Relaxed structures from a DFT study of Re on In's site in InSb (F-43m)

They can include metastable forms and reference structures, such as a clean host or a free molecule. Learned potentials proposed many of the starting structures, and made any amorphous part.

A periodic cell (In63ReSb64, charge +2, atomic moments summing to 1.6 μB), relaxed in r2SCAN+rVV10:
128
Lattice="-13.0415 0 13.0415 0 13.0415 13.0415 -13.0415 13.0415 0" pbc="T T T"
In -3.256 3.261 0.043
In -6.516 6.523 0.012
In -9.783 9.79 0.035
Re -13.041 13.038 0.002
In -3.256 0.038 3.256
In -6.53 3.275 3.271
In -0.038 3.262 3.255
In -9.773 6.519 3.27
In -3.275 6.537 3.276
In -13.009 9.792 3.256
In -6.516 9.78 3.276
In -9.785 13.024 3.254
Sb -4.891 4.893 4.892
Sb -8.148 8.151 4.892
Sb -11.413 11.424 4.901
Sb -14.665 14.668 4.905
In -6.519 0.016 6.52
In -9.773 3.274 6.514
In -3.267 3.275 6.526
In -13.032 6.524 6.525
In -6.521 6.521 6.52
In -0.008 6.526 6.517
In -16.297 9.79 6.526
In -9.766 9.78 6.523
In -3.274 9.78 6.52
In -13.038 13.043 6.544
In -9.785 16.311 6.53
Sb -8.149 4.893 8.149
Sb -4.893 8.15 8.148
Sb -11.412 8.162 8.151
Sb -14.672 11.413 8.157
Sb -8.15 11.425 8.15
Sb -17.926 14.671 8.153
Sb -11.407 14.679 8.155
Sb -14.665 17.933 8.151
In -9.782 0.038 9.784
In -13.002 3.26 9.787
In -6.51 3.275 9.77
In -16.298 6.532 9.785
In -9.766 6.537 9.765
In -3.267 6.519 9.77
In -19.556 9.789 9.785
In -13.038 9.79 9.786
In -6.523 9.779 9.766
In -0.029 9.793 9.788
In -16.296 13.047 9.786
In -9.785 13.045 9.785
In -3.253 13.023 9.79
In -13.043 16.3 9.784
In -6.529 16.31 9.787
In -9.785 19.564 9.788
Sb -11.413 4.916 11.414
Sb -14.673 8.162 11.41
Sb -8.151 8.161 11.413
Sb -17.924 11.412 11.41
Sb -11.411 11.417 11.412
Sb -4.903 11.422 11.415
Sb -21.173 14.67 11.415
Sb -14.668 14.673 11.412
Sb -8.156 14.678 11.408
Sb -17.927 17.933 11.415
Sb -11.407 17.927 11.408
Sb -14.665 21.182 11.416
In -9.782 3.263 13
In -13.041 6.55 13.042
In -6.522 6.524 13.03
In -16.296 9.79 13.045
In -9.787 9.789 13.039
In -3.256 9.789 13.008
In -19.538 13.044 13.043
In -13.041 13.045 13.041
In -6.545 13.042 13.04
In -16.297 16.299 13.039
In -9.786 16.299 13.044
In -13.041 19.541 13.042
Sb -24.587 14.546 14.534
Sb -14.546 24.582 14.546
Sb -14.669 4.917 14.67
Sb -17.93 8.161 14.67
Sb -11.409 8.161 14.674
Sb -21.177 11.423 14.67
Sb -14.67 11.417 14.671
Sb -8.158 11.412 14.673
Sb -17.926 14.679 14.675
Sb -11.414 14.672 14.67
Sb -4.909 14.668 14.668
Sb -21.207 17.923 14.674
Sb -14.674 17.927 14.675
Sb -8.154 17.933 14.667
Sb -17.92 21.208 14.674
Sb -11.417 21.182 14.666
In -9.783 6.532 16.298
In -13.044 9.79 16.297
In -6.525 9.789 16.297
In -16.298 13.045 16.298
In -9.787 13.046 16.297
In -19.552 16.311 16.298
In -13.04 16.299 16.298
In -16.296 19.564 16.297
Sb -14.67 8.162 17.932
Sb -17.931 11.425 17.934
Sb -11.41 11.412 17.926
Sb -21.205 14.692 17.918
Sb -14.675 14.678 17.928
Sb -8.155 14.67 17.929
Sb -24.448 17.923 17.914
Sb -17.931 17.944 17.933
Sb -11.417 17.933 17.931
Sb -21.191 21.197 17.93
Sb -14.674 21.209 17.921
Sb -17.918 24.453 17.919
In -13.044 13.042 19.54
In -9.783 9.789 19.557
In -19.561 13.05 19.563
In -16.297 16.31 19.555
In -19.561 19.573 19.563
Sb -14.668 11.423 21.183
Sb -17.916 14.692 21.209
Sb -11.417 14.667 21.177
Sb -21.19 17.943 21.192
Sb -14.674 17.922 21.21
Sb -24.447 21.209 21.204
Sb -17.93 21.198 21.192
Sb -21.202 24.453 21.204
Sb -17.913 17.921 24.451
Sb -21.201 21.209 24.451
Sb -14.533 14.544 24.592
Sb -24.578 24.587 24.583

A periodic cell (In63ReSb64), relaxed in r2SCAN+rVV10:
128
Lattice="-13.0415 0 13.0415 0 13.0415 13.0415 -13.0415 13.0415 0" pbc="T T T"
In -3.229 3.225 0.004
In -0.004 3.226 3.225
In -13.045 9.815 3.233
In -6.525 3.265 3.262
In -9.782 6.526 3.262
In -3.266 6.526 3.266
In -6.521 9.784 3.266
Sb -4.892 4.891 4.891
Sb -8.15 8.152 4.892
Sb -11.408 11.414 4.89
Sb -14.674 14.671 4.893
In -6.521 0 6.52
In -9.78 3.266 6.519
In -3.262 3.265 6.523
In -13.045 6.521 6.525
In -6.519 6.522 6.519
In -16.304 9.782 6.522
In -9.777 9.784 6.519
In -3.264 9.783 6.523
In -13.04 13.042 6.52
Sb -8.148 4.893 8.148
Sb -11.412 8.156 8.149
Sb -4.892 8.151 8.15
Sb -14.67 11.412 8.15
Sb -11.411 14.675 8.15
Sb -8.151 11.419 8.15
Sb -17.93 14.67 8.152
Sb -14.669 17.935 8.151
In -9.81 0.001 9.813
In -13.039 3.227 9.815
In -6.518 3.267 9.779
In -9.776 6.526 9.774
In -3.26 6.526 9.78
In -19.562 9.783 9.782
In -13.044 9.782 9.782
In -6.521 9.784 9.776
In -16.299 13.041 9.782
In -9.784 13.046 9.783
In -13.04 16.305 9.781
In -6.521 16.304 9.782
Sb -11.407 4.896 11.406
Sb -14.672 8.149 11.41
Sb -8.15 8.155 11.411
Sb -17.929 11.412 11.411
Sb -11.412 11.411 11.411
Sb -4.892 11.413 11.409
Sb -21.185 14.672 11.41
Sb -14.67 14.674 11.41
Sb -8.153 14.675 11.412
Sb -17.93 17.936 11.413
Sb -11.411 17.936 11.412
Sb -14.67 21.197 11.409
In -9.814 3.227 13.037
In -19.559 6.521 13.04
In -13.044 6.516 13.04
In -6.525 6.52 13.043
In -22.851 9.816 13.041
In -16.3 9.781 13.041
In -9.785 9.78 13.042
In -3.232 9.813 13.042
In -19.559 13.041 13.044
In -13.042 13.042 13.042
In -6.525 13.039 13.04
Re -0.003 13.041 13.042
In -16.299 16.305 13.042
In -9.784 16.304 13.042
In -13.041 19.568 13.042
Sb -24.588 14.536 14.533
Sb -14.539 24.584 14.538
Sb -14.677 4.895 14.675
Sb -11.413 8.147 14.67
Sb -17.933 8.156 14.671
Sb -21.19 11.415 14.675
Sb -14.671 11.411 14.672
Sb -8.154 11.408 14.671
Sb -17.929 14.676 14.672
Sb -11.411 14.671 14.673
Sb -4.899 14.67 14.672
Sb -21.209 17.914 14.667
Sb -14.669 17.935 14.671
Sb -8.153 17.936 14.671
Sb -17.92 21.206 14.669
Sb -11.411 21.198 14.673
In -9.783 6.516 16.299
In -13.039 9.781 16.301
In -6.521 9.781 16.302
In -16.299 13.046 16.301
In -9.783 13.039 16.302
In -3.232 13.042 16.27
In -22.853 13.051 16.27
In -19.561 16.306 16.302
In -13.042 16.303 16.302
In -16.3 19.567 16.301
Sb -14.671 8.156 17.934
Sb -17.93 11.419 17.933
Sb -11.412 11.41 17.934
Sb -21.205 14.674 17.919
Sb -14.671 14.675 17.933
Sb -8.153 14.67 17.931
Sb -24.458 17.913 17.913
Sb -17.931 17.937 17.932
Sb -11.415 17.936 17.932
Sb -21.193 21.188 17.929
Sb -14.669 21.209 17.922
Sb -17.918 24.455 17.917
In -13.039 6.52 19.557
In -19.561 13.049 19.563
In -13.043 13.041 19.564
In -22.822 16.306 19.562
In -16.302 16.305 19.563
In -19.561 19.566 19.561
In -22.82 22.822 19.562
Sb -14.673 11.412 21.194
Sb -17.917 14.672 21.208
Sb -11.409 14.672 21.19
Sb -21.189 17.937 21.19
Sb -14.668 17.915 21.21
Sb -24.454 21.204 21.203
Sb -17.931 21.19 21.195
Sb -21.205 24.455 21.206
In -22.821 19.566 22.824
In -16.302 19.557 22.824
In -16.27 13.047 22.855
In -26.076 22.856 22.851
Sb -17.916 17.914 24.458
Sb -21.203 21.208 24.457
Sb -14.536 14.536 24.588
Sb -24.587 24.589 24.589

A periodic cell (In63ReSb64, charge -1, atomic moments summing to 0.7 μB), relaxed in r2SCAN+rVV10 with forces of up to 0.18 eV/Å left:
128
Lattice="-13.0415 0 13.0415 0 13.0415 13.0415 -13.0415 13.0415 0" pbc="T T T"
In -3.25 6.499 3.25
Sb -4.892 4.885 4.887
Sb -8.152 8.15 4.889
Sb -11.407 11.41 4.886
Sb -14.673 14.675 4.885
In -3.259 3.257 6.519
In -6.522 6.518 6.52
In -9.789 9.775 6.523
In -13.042 13.042 6.51
In -6.52 13.043 6.521
Sb -14.671 11.411 8.149
Sb -11.411 14.673 8.147
Sb -14.67 17.935 8.148
Sb -8.152 4.887 8.152
Sb -11.414 8.139 8.158
Sb -4.891 8.149 8.151
Sb -8.152 11.409 8.15
Sb -17.934 14.67 8.151
In -9.791 6.5 9.793
In -13.046 9.777 9.782
In -6.524 9.775 9.787
In -16.302 13.041 9.781
In -9.782 13.045 9.78
In -19.565 16.299 9.786
In -13.038 16.308 9.78
In -16.297 19.566 9.785
Sb -11.416 4.861 11.417
Sb -14.668 8.142 11.414
Sb -8.157 8.141 11.414
Sb -17.933 11.412 11.413
Sb -11.411 11.409 11.41
Sb -4.886 11.41 11.406
Sb -21.197 14.674 11.412
Sb -14.67 14.676 11.41
Sb -8.148 14.673 11.411
Sb -17.934 17.936 11.413
Sb -11.411 17.94 11.411
Sb -14.673 21.204 11.409
Re -13.048 0.015 13.047
In -13.041 6.499 13.042
In -16.3 9.778 13.038
In -9.783 9.777 13.045
In -19.571 13.043 13.043
In -13.041 13.043 13.041
In -6.513 13.04 13.04
In -16.302 16.308 13.043
In -9.781 16.306 13.038
In -13.041 19.579 13.041
In -22.854 16.259 13.07
In -19.557 19.569 13.05
In -16.256 22.871 13.057
Sb -24.577 14.529 14.541
Sb -14.524 24.602 14.523
Sb -14.666 4.861 14.665
Sb -17.924 8.14 14.668
Sb -11.413 8.142 14.669
Sb -21.196 11.411 14.675
Sb -14.672 11.41 14.672
Sb -8.15 11.41 14.67
Sb -17.934 14.675 14.671
Sb -11.411 14.675 14.672
Sb -4.885 14.671 14.67
Sb -21.2 17.926 14.667
Sb -14.671 17.939 14.671
Sb -8.15 17.935 14.669
Sb -17.913 21.218 14.664
Sb -11.41 21.205 14.672
In -19.56 9.775 16.294
In -13.037 9.778 16.3
In -16.302 13.046 16.302
In -9.781 13.039 16.302
In -22.845 13.06 16.278
In -26.055 16.256 16.268
In -19.561 16.314 16.302
In -13.044 16.306 16.302
In -6.52 16.296 16.296
In -22.818 19.56 16.305
In -16.3 19.579 16.299
In -9.786 19.566 16.296
In -19.554 22.826 16.304
In -13.06 22.87 16.258
In -16.256 26.066 16.257
Sb -14.669 8.141 17.924
Sb -17.932 11.409 17.93
Sb -11.412 11.41 17.934
Sb -21.197 14.676 17.924
Sb -14.67 14.673 17.936
Sb -8.15 14.668 17.932
Sb -24.456 17.925 17.921
Sb -17.929 17.946 17.929
Sb -11.413 17.935 17.933
Sb -21.193 21.201 17.931
Sb -14.665 21.217 17.915
Sb -17.914 24.462 17.915
In -16.296 9.775 19.559
In -13.042 13.041 19.573
In -22.821 16.313 19.563
In -16.301 16.313 19.561
In -9.784 16.298 19.564
In -26.073 19.568 19.567
In -19.562 19.573 19.562
In -13.051 19.568 19.557
In -22.818 22.827 19.57
In -16.305 22.826 19.556
In -19.562 26.076 19.562
Sb -14.675 11.41 21.198
Sb -17.924 14.677 21.198
Sb -11.411 14.673 21.199
Sb -21.194 17.946 21.195
Sb -14.666 17.926 21.2
Sb -24.46 21.219 21.211
Sb -17.931 21.2 21.195
Sb -21.209 24.464 21.211
In -16.278 13.059 22.846
In -19.563 16.312 22.824
In -22.824 19.58 22.825
In -16.305 19.559 22.82
In -19.57 22.827 22.821
In -13.067 16.26 22.854
In -26.064 22.873 22.871
In -22.867 26.067 22.87
Sb -17.921 17.924 24.458
Sb -21.21 21.219 24.462
Sb -14.541 14.53 24.575
Sb -24.605 24.613 24.605
In -16.268 16.254 26.056
In -19.566 19.566 26.074
In -22.87 22.874 26.064

A periodic cell (In63ReSb64, charge +1, atomic moments summing to 0.8 μB), relaxed in r2SCAN+rVV10:
128
Lattice="-13.0415 0 13.0415 0 13.0415 13.0415 -13.0415 13.0415 0" pbc="T T T"
In -3.231 3.239 0.021
In -9.797 9.807 0.014
Re -13.04 13.038 0.001
In -3.238 0.016 3.236
In -0.024 3.25 3.244
In -13.017 9.803 3.246
In -6.524 3.272 3.267
In -9.775 6.524 3.264
In -3.267 6.534 3.268
In -6.518 9.785 3.267
Sb -4.888 4.897 4.89
Sb -8.146 8.154 4.889
Sb -11.405 11.422 4.896
Sb -14.669 14.67 4.898
In -6.519 0.01 6.521
In -9.777 3.27 6.518
In -3.262 3.272 6.521
In -13.036 6.525 6.523
In -6.518 6.525 6.519
In -16.298 9.79 6.522
In -9.769 9.781 6.522
In -3.267 9.784 6.52
In -13.036 13.045 6.53
Sb -8.148 4.896 8.147
Sb -4.891 8.156 8.149
Sb -11.412 8.159 8.152
Sb -14.669 11.416 8.153
Sb -8.149 11.423 8.152
Sb -17.926 14.674 8.151
Sb -11.407 14.679 8.153
Sb -14.667 17.937 8.152
In -9.801 0.016 9.805
In -13.014 3.248 9.8
In -6.515 3.272 9.773
In -16.299 6.524 9.786
In -9.77 6.531 9.773
In -3.264 6.525 9.775
In -19.557 9.787 9.782
In -13.039 9.79 9.785
In -6.518 9.785 9.776
In -0.018 9.803 9.797
In -16.297 13.047 9.783
In -9.782 13.049 9.785
In -13.04 16.305 9.782
Sb -11.409 4.908 11.414
Sb -14.672 8.158 11.41
Sb -8.149 8.161 11.414
Sb -17.928 11.416 11.409
Sb -11.41 11.418 11.412
Sb -4.891 11.422 11.413
Sb -21.184 14.674 11.412
Sb -14.668 14.677 11.41
Sb -8.151 14.68 11.411
Sb -17.93 17.936 11.415
Sb -11.408 17.934 11.408
Sb -14.669 21.19 11.416
In -9.806 3.239 13.025
In -19.555 6.522 13.045
In -13.04 6.539 13.042
In -6.523 6.524 13.039
In -16.298 9.79 13.042
In -9.783 9.79 13.042
In -3.238 9.809 13.031
In -19.553 13.046 13.042
In -13.041 13.048 13.041
In -6.529 13.046 13.04
In -16.298 16.304 13.04
In -9.782 16.306 13.041
In -13.041 19.554 13.04
Sb -24.597 14.541 14.535
Sb -14.535 24.588 14.544
Sb -14.67 4.91 14.671
Sb -17.931 8.161 14.669
Sb -11.408 8.158 14.673
Sb -21.188 11.423 14.672
Sb -14.669 11.418 14.671
Sb -8.152 11.417 14.673
Sb -17.929 14.679 14.672
Sb -11.41 14.677 14.669
Sb -4.897 14.674 14.671
Sb -21.21 17.918 14.669
Sb -14.673 17.934 14.673
Sb -8.15 17.935 14.668
Sb -17.919 21.213 14.671
Sb -11.412 21.188 14.666
In -9.781 6.526 16.299
In -13.041 9.789 16.299
In -6.522 9.789 16.301
In -22.846 13.048 16.276
In -16.299 13.048 16.298
In -9.784 13.048 16.298
In -19.557 16.311 16.3
In -13.04 16.304 16.298
In -16.297 19.57 16.299
Sb -14.668 8.16 17.933
Sb -17.931 11.424 17.932
Sb -11.408 11.414 17.929
Sb -21.202 14.682 17.918
Sb -14.672 14.679 17.929
Sb -8.153 14.673 17.93
Sb -24.45 17.92 17.914
Sb -17.93 17.942 17.933
Sb -11.414 17.936 17.93
Sb -21.191 21.196 17.932
Sb -14.669 21.213 17.919
Sb -17.917 24.458 17.918
In -13.043 6.525 19.559
In -9.779 9.79 19.561
In -13.043 13.043 19.55
In -19.558 13.052 19.566
In -22.821 16.308 19.566
In -16.298 16.308 19.56
In -19.56 19.57 19.564
Sb -14.671 11.422 21.188
Sb -17.913 14.684 21.211
Sb -11.412 14.669 21.184
Sb -21.19 17.941 21.193
Sb -14.668 17.92 21.211
Sb -24.451 21.212 21.205
Sb -17.927 21.196 21.192
Sb -21.203 24.459 21.207
In -19.562 16.31 22.828
In -22.822 19.57 22.828
In -16.272 13.046 22.851
Sb -17.908 17.916 24.458
Sb -21.199 21.211 24.456
Sb -14.526 14.541 24.595
Sb -24.586 24.589 24.589

A periodic cell (In26ReSb27, charge +2, net moment 2 μB), relaxed in HSE06:
54
Lattice="9.7811 0 -9.7811 0 9.7811 -9.7811 9.7811 9.7811 0" pbc="T T T"
Sb 11.248 11.273 -18.105
Sb 18.015 18.029 -18.017
Sb 14.671 14.663 -17.919
In 13.043 9.786 -16.301
Sb 11.416 8.167 -14.66
Sb 8.164 11.399 -14.652
Sb 14.673 11.465 -14.669
Sb 11.422 14.665 -14.67
Sb 17.925 14.664 -14.67
Sb 14.671 17.919 -14.672
In 6.521 6.518 -13.04
In 9.782 9.769 -13.02
In 16.306 9.785 -13.034
In 13.018 13.037 -13.015
Sb 11.405 4.922 -11.406
Sb 8.141 8.145 -11.42
Sb 14.659 8.167 -11.411
Sb 4.915 11.4 -11.4
Sb 11.406 11.398 -11.408
Sb 8.164 14.65 -11.4
Sb 14.673 14.663 -11.419
Sb 11.334 18.032 -11.319
Sb 18.087 11.286 -11.245
In 9.778 6.556 -9.784
In 6.545 9.772 -9.779
In 13.016 9.768 -9.781
In 9.78 13.01 -9.782
Re 9.775 19.487 -9.784
In 6.516 3.277 -9.723
In 3.272 6.522 -9.73
Sb 8.157 4.922 -8.157
Sb 8.155 11.4 -8.153
Sb 14.645 11.396 -8.164
Sb 11.396 14.648 -8.165
Sb 11.415 8.141 -8.145
Sb 4.904 8.168 -8.147
In 6.508 0.056 -6.507
In 3.265 3.278 -6.511
In 9.734 3.279 -6.517
In 0.046 6.524 -6.51
In 6.508 6.527 -6.502
In 13.04 6.52 -6.522
In 9.779 9.767 -6.542
In 6.547 13.037 -6.54
Sb 4.89 4.886 -4.891
Sb 8.148 8.166 -4.898
Sb 11.397 11.396 -4.912
In 3.276 0.056 -3.271
In 0.051 3.275 -3.259
In 6.518 3.279 -3.268
In 3.279 6.527 -3.273
In 9.745 6.527 -3.263
In 3.267 3.28 -0.053
In 6.515 6.521 -0.043

A periodic cell (In26ReSb27, charge +1, net moment 1 μB), relaxed in HSE06:
54
Lattice="9.7811 0 -9.7811 0 9.7811 -9.7811 9.7811 9.7811 0" pbc="T T T"
Sb 11.26 11.274 -18.074
Sb 18.033 18.037 -18.022
Sb 14.67 14.663 -17.931
In 13.026 9.799 -16.316
In 13.049 16.302 -16.299
Sb 11.427 8.168 -14.658
Sb 8.159 11.408 -14.654
Sb 14.678 11.436 -14.664
Sb 11.422 14.669 -14.663
Sb 17.934 14.667 -14.671
Sb 14.675 17.938 -14.667
In 6.52 6.517 -13.037
In 9.785 9.776 -13.027
In 16.333 9.8 -13.011
In 13.039 13.038 -13.02
Sb 11.42 4.915 -11.402
Sb 8.148 8.148 -11.413
Sb 14.675 8.17 -11.408
Sb 4.909 11.416 -11.405
Sb 11.411 11.407 -11.404
Sb 8.158 14.673 -11.399
Sb 14.681 14.663 -11.398
Sb 18.094 11.284 -11.26
Sb 11.325 18.04 -11.304
In 9.784 6.54 -9.778
In 6.53 9.778 -9.78
In 13.036 9.779 -9.775
In 9.782 13.032 -9.78
Re 9.782 19.504 -9.776
In 6.547 3.248 -9.742
In 3.263 6.54 -9.749
Sb 8.155 11.407 -8.153
Sb 11.407 14.668 -8.158
Sb 8.155 4.913 -8.148
Sb 11.417 8.149 -8.144
Sb 4.901 8.167 -8.139
Sb 14.658 11.414 -8.149
In 6.53 0.037 -6.526
In 3.257 3.281 -6.511
In 9.748 3.267 -6.518
In 0.042 6.537 -6.512
In 6.515 6.528 -6.505
In 9.781 9.776 -6.528
In 6.534 13.038 -6.53
Sb 4.893 4.892 -4.887
Sb 8.147 8.167 -4.89
Sb 11.408 11.405 -4.902
In 0.05 3.268 -3.251
In 6.53 3.281 -3.261
In 3.283 6.531 -3.26
In 9.759 6.538 -3.253
In 3.259 0.037 -3.244
In 3.244 3.248 -0.022
In 6.531 6.541 -0.012

A periodic cell (In26ReSb27, charge +4), relaxed in HSE06:
54
Lattice="9.7811 0 -9.7811 0 9.7811 -9.7811 9.7811 9.7811 0" pbc="T T T"
Sb 11.267 11.255 -18.121
Sb 18.04 18.036 -18.059
Sb 14.678 14.662 -17.923
In 13.036 9.792 -16.283
In 13.048 16.31 -16.291
Sb 11.4 8.149 -14.666
Sb 8.161 11.383 -14.664
Sb 14.679 11.441 -14.669
Sb 11.417 14.653 -14.661
Sb 17.926 14.668 -14.675
Sb 14.671 17.933 -14.668
In 13.038 6.537 -13.044
In 9.775 9.787 -13.027
In 16.303 9.792 -13.027
In 13.024 13.052 -13.008
In 16.289 16.303 -13.044
Sb 11.392 4.921 -11.402
Sb 8.134 8.128 -11.422
Sb 14.664 8.141 -11.411
Sb 4.902 11.399 -11.417
Sb 11.403 11.375 -11.404
Sb 8.155 14.633 -11.407
Sb 14.67 14.652 -11.395
Sb 18.099 11.268 -11.26
Sb 11.289 18.053 -11.261
In 9.77 6.567 -9.775
In 6.531 9.798 -9.791
In 13.03 9.784 -9.78
In 9.783 13.036 -9.785
Re 9.776 19.525 -9.78
In 6.529 3.27 -9.734
In 3.269 6.527 -9.726
Sb 8.156 4.906 -8.155
Sb 8.154 11.384 -8.155
Sb 14.658 11.385 -8.164
Sb 11.401 14.636 -8.159
Sb 11.421 8.124 -8.142
Sb 4.9 8.16 -8.142
In 6.525 0.027 -6.529
In 3.284 3.278 -6.516
In 9.73 3.289 -6.505
In 0.034 6.53 -6.526
In 6.513 6.535 -6.509
In 9.789 9.791 -6.536
In 6.545 13.06 -6.536
Sb 4.884 4.897 -4.889
Sb 8.15 8.151 -4.894
Sb 11.413 11.384 -4.902
In 3.268 0.03 -3.262
In 0.052 3.289 -3.275
In 6.523 3.284 -3.296
In 9.741 6.529 -3.257
In 3.27 3.301 -0.05
In 6.527 6.534 -0.034

A periodic cell (In26ReSb27, charge -2), relaxed in HSE06:
54
Lattice="9.7811 0 -9.7811 0 9.7811 -9.7811 9.7811 9.7811 0" pbc="T T T"
In 13.011 12.979 -19.517
In 16.357 16.362 -19.524
Sb 18.153 18.136 -18.2
Sb 14.663 14.683 -17.958
Sb 11.371 11.23 -17.949
In 19.491 16.369 -16.39
In 16.379 19.5 -16.396
In 9.816 12.989 -16.314
In 16.286 13.065 -16.307
In 13.061 16.293 -16.286
Sb 11.394 8.113 -14.685
Sb 8.131 11.395 -14.687
Sb 14.654 11.429 -14.688
Sb 11.4 14.681 -14.676
Sb 17.939 14.68 -14.68
Sb 14.665 17.984 -14.678
In 9.779 9.774 -13.055
In 16.268 16.29 -13.069
In 13.01 6.489 -13.029
In 6.515 13.026 -13.037
In 19.492 12.96 -13.024
In 13.043 13.063 -13.047
In 9.823 16.357 -12.994
In 12.944 19.502 -12.968
Sb 11.388 4.821 -11.416
Sb 8.143 8.128 -11.42
Sb 14.665 8.123 -11.426
Sb 17.989 11.155 -11.371
Sb 4.866 11.392 -11.422
Sb 11.405 11.411 -11.417
Sb 8.13 14.69 -11.434
Sb 14.667 14.68 -11.389
Sb 11.138 18.135 -11.199
In 16.331 12.947 -9.856
Re 9.8 0.18 -9.765
In 9.774 6.48 -9.784
In 6.508 9.772 -9.783
In 13.045 9.77 -9.788
In 9.771 13.07 -9.79
In 12.945 16.372 -9.85
Sb 8.143 4.818 -8.174
Sb 4.876 8.113 -8.169
Sb 11.403 8.13 -8.155
Sb 8.143 11.413 -8.156
Sb 14.676 11.399 -8.151
Sb 11.41 14.691 -8.149
In 6.531 6.487 -6.554
In 3.291 9.743 -6.489
In 9.771 9.773 -6.515
In 13.033 13.039 -6.536
Sb 4.885 4.881 -4.895
Sb 8.135 8.119 -4.9
Sb 11.414 11.404 -4.892
In 6.472 9.769 -3.312

A periodic cell (In26ReSb27, charge -4), relaxed in HSE06:
54
Lattice="9.7811 0 -9.7811 0 9.7811 -9.7811 9.7811 9.7811 0" pbc="T T T"
In 13.02 12.995 -19.472
In 16.426 16.396 -19.424
Sb 18.253 18.194 -18.191
Sb 11.382 11.283 -17.946
Sb 14.683 14.696 -17.932
In 19.47 16.371 -16.389
In 16.42 19.488 -16.413
In 13.063 9.816 -16.268
In 9.857 12.998 -16.318
In 16.279 13.061 -16.276
In 13.079 16.299 -16.268
Sb 11.411 8.112 -14.685
Sb 8.145 11.417 -14.683
Sb 11.42 14.689 -14.667
Sb 17.931 14.699 -14.674
Sb 14.672 18.033 -14.67
Sb 14.708 11.417 -14.636
In 9.792 9.77 -13.061
In 13.068 13.058 -13.062
In 16.255 16.291 -13.08
In 13.014 6.508 -12.986
In 16.337 9.795 -13.011
In 19.453 12.965 -13.033
In 6.545 13.053 -13.009
In 9.922 16.385 -12.929
In 12.927 19.492 -12.929
Sb 11.389 4.8 -11.408
Sb 8.14 8.133 -11.417
Sb 14.71 8.112 -11.381
Sb 4.871 11.416 -11.41
Sb 11.411 11.425 -11.412
Sb 8.152 14.742 -11.411
Sb 14.662 14.7 -11.4
Sb 18.033 11.227 -11.327
Sb 11.141 18.194 -11.108
In 16.32 12.959 -9.899
In 12.945 16.38 -9.869
In 9.775 6.464 -9.786
In 6.498 9.773 -9.766
In 13.063 9.773 -9.788
In 9.787 13.104 -9.775
Re 9.822 0.272 -9.742
Sb 8.146 4.802 -8.175
Sb 11.408 8.131 -8.153
Sb 4.871 8.117 -8.146
Sb 8.151 11.426 -8.148
Sb 14.699 11.41 -8.148
Sb 11.438 14.716 -8.123
In 3.269 3.257 -6.522
In 6.57 6.511 -6.549
In 9.774 9.774 -6.498
Sb 4.902 4.904 -4.878
Sb 8.183 8.109 -4.854
Sb 11.42 11.416 -4.872

A periodic cell (In26ReSb27, charge -3, net moment 1 μB), relaxed in HSE06:
54
Lattice="9.7811 0 -9.7811 0 9.7811 -9.7811 9.7811 9.7811 0" pbc="T T T"
In 13.009 12.977 -19.496
In 16.374 16.362 -19.491
Sb 18.189 18.135 -18.215
Sb 11.357 11.249 -17.965
Sb 14.662 14.683 -17.951
In 19.464 16.36 -16.397
In 16.401 19.479 -16.417
In 9.838 12.987 -16.32
In 16.277 13.061 -16.297
In 13.07 16.295 -16.278
Sb 11.391 8.103 -14.698
Sb 8.134 11.396 -14.697
Sb 14.662 11.415 -14.681
Sb 11.408 14.68 -14.679
Sb 17.926 14.685 -14.678
Sb 14.665 18.01 -14.676
In 9.783 9.767 -13.064
In 13.053 13.059 -13.057
In 16.257 16.291 -13.077
In 13.003 6.493 -13.019
In 6.517 13.021 -13.034
In 19.467 12.963 -13.033
In 9.854 16.354 -12.979
In 12.92 19.482 -12.948
Sb 11.387 4.803 -11.418
Sb 8.142 8.126 -11.421
Sb 14.681 8.112 -11.419
Sb 17.998 11.196 -11.365
Sb 4.855 11.391 -11.421
Sb 11.405 11.413 -11.418
Sb 8.127 14.699 -11.436
Sb 14.665 14.685 -11.4
Sb 11.118 18.134 -11.168
In 16.325 12.951 -9.881
In 12.935 16.366 -9.877
Re 9.794 0.204 -9.771
In 9.774 6.465 -9.788
In 6.497 9.766 -9.779
In 13.051 9.764 -9.794
In 9.773 13.083 -9.787
Sb 8.142 4.804 -8.176
Sb 4.858 8.107 -8.17
Sb 11.402 8.124 -8.157
Sb 8.14 11.414 -8.156
Sb 14.686 11.397 -8.156
Sb 11.417 14.7 -8.142
In 6.538 6.493 -6.563
In 3.268 9.772 -6.506
In 9.766 9.767 -6.51
In 13.032 13.03 -6.539
Sb 4.885 4.883 -4.895
Sb 8.143 8.107 -4.885
Sb 11.409 11.403 -4.884
In 6.5 9.784 -3.287

A periodic cell (In26ReSb27, charge +4, net moment 2 μB), relaxed in HSE06:
54
Lattice="9.7811 0 -9.7811 0 9.7811 -9.7811 9.7811 9.7811 0" pbc="T T T"
Sb 11.264 11.29 -18.088
Sb 18.028 18.025 -18.028
Sb 14.677 14.651 -17.925
In 13.038 9.795 -16.305
In 13.046 16.307 -16.294
Sb 11.409 8.156 -14.664
Sb 8.148 11.397 -14.658
Sb 14.675 11.434 -14.669
Sb 11.418 14.652 -14.666
Sb 17.933 14.655 -14.671
Sb 14.672 17.919 -14.67
In 13.046 6.537 -13.047
In 9.767 9.795 -13.033
In 16.311 9.795 -13.031
In 13.023 13.057 -13.016
In 16.297 16.301 -13.047
Sb 11.402 4.917 -11.406
Sb 8.137 8.126 -11.422
Sb 14.662 8.15 -11.411
Sb 4.907 11.401 -11.415
Sb 11.404 11.372 -11.408
Sb 8.158 14.632 -11.408
Sb 14.671 14.653 -11.411
Sb 18.071 11.305 -11.262
Sb 11.326 18.027 -11.305
In 9.777 6.565 -9.783
In 6.529 9.799 -9.794
In 13.029 9.795 -9.77
In 9.781 13.037 -9.782
Re 9.775 19.51 -9.786
In 6.513 3.28 -9.716
In 3.272 6.516 -9.724
Sb 8.157 4.916 -8.155
Sb 4.901 8.157 -8.15
Sb 8.157 11.373 -8.157
Sb 11.404 14.631 -8.156
Sb 11.419 8.119 -8.143
Sb 14.65 11.395 -8.149
In 6.509 0.043 -6.512
In 3.272 3.279 -6.505
In 9.727 3.284 -6.51
In 0.051 6.518 -6.513
In 6.515 6.537 -6.513
In 9.791 9.794 -6.529
In 6.549 13.058 -6.537
Sb 4.888 4.897 -4.892
Sb 8.153 8.149 -4.896
Sb 11.411 11.394 -4.907
In 3.271 0.044 -3.268
In 0.059 3.276 -3.265
In 6.508 3.285 -3.276
In 9.742 6.525 -3.26
In 3.269 3.289 -0.059
In 6.515 6.521 -0.046
